Calculated properties

Compound; Space group; System; Theory; Remark; Result; measured
ordered AlP0.5As0.25Sb0.25; R3m; +1.5% biaxial strain in the (0001) plane; PET-OMAD-S (machine-learned potential); -; "directionally averaged lattice thermal conductivity κL at 300 K 21.52 W/m·K; lattice contribution to the thermal conductivity normal to the c axis at 300 K 27.48 W/m·K; orientation-averaged phonon thermal conductivity at 300 K for isotopically pure material 21.65 W/m·K"; -
c-BN; -; +3% shear strain between [110] and [001]; CHGNet 0.3.0+D3(BJ) (machine-learned potential); -; minimum optical phonon frequency ω_min at the Γ point (imaginary modes negative) 732.5 cm^-1; -
AgAlS2; P42/m; -; MACE-MPA-0 (machine-learned potential); without LO-TO splitting; maximum zone-center phonon frequency (no LO-TO splitting) 473 cm^-1; -
SnO2; P42/nmc; -; PET-OMat-S (machine-learned potential); -; V/N 12 Å³/atom; SnO2 (P42/mnm): volume = 11.91 Å³/atom (diffraction)
Al3NPAs; Imm2; -; r²SCAN0; -; calculated Eg^dir 2.147 eV; -
Zr6AgGa; Pm-3; -; SevenNet-l3i5 (machine-learned potential); without LO-TO splitting; maximum zone-center phonon frequency (no LO-TO splitting) 194 cm^-1; -
Ge3SnO6; R-3; -; DFT-PBEsol; -; enthalpy of formation -1.3 eV atom⁻¹; -
YLuO2H2; P-4m2; on the lattice of LaYO2H2; DFT-HSE06; -; calculated electronic band gap 4.6 eV; -
SrMgS2O8; R-3; +1.5% biaxial strain in the (0001) plane; DFT-r2SCAN; without LO-TO splitting; maximum zone-center phonon frequency (no LO-TO splitting) 1175 cm^-1; -
NbSi; P213; -; WC; -; DOS near EF (about ±0.2 eV) 0.510 states/eV per atom; -
PbSnTe2; R3m; -1.2% uniaxial strain along [1-100]; optB88-vdW; -; "ΔE vs. the undeformed cell 0.560 meV per atom; uniaxial tensile stress (negative in compression) -0.420 GPa"; -
Ta2RuNiSn2; I-42d; -; r²SCAN+rVV10; -; directional harmonic mean hole mass ⟨1/mh*⟩⁻¹ 0.540 m0; -
CuWS4; P2/c; -; DFT-PBEsol; -; V/N 17 Å³/atom; -
BaPd2Al3; P6/mmm; on the lattice of BaCu2Al3; DFT (LDA); -; DOS near EF (about ±0.2 eV) 0.685 states/eV per atom; -
GaInNAs; Pmn21; -; DFT-HSE06; -; DOS near EF (about ±0.4 eV) 0.017 states/eV per atom; -
ordered Mg0.75Zn0.25O; Pmm2; +1.5% biaxial strain in the (001) plane; DFT-r2SCAN; -; "largest Mg–ligand distance in the first coordination shell 2.142 angstrom; strain along the (001) plane normal -1.799 %"; -